How well do first-principles methods describe C3H9Br2IS (C2/c)?

Volume: calculated: DFT (r2SCAN) 15.45 Å³/atom; rev-vdW-DF2 14.9 Å³/atom; r2SCAN+SOC 15.75 Å³/atom; PET-MAD-S 1.6 (machine-learned potential) 15.98 Å³/atom; hybrid DFT (HSE06) 17 Å³/atom; DFT-PBEsol 15.34 Å³/atom | experiment: 15.46 Å³/atom (293 K, diffraction)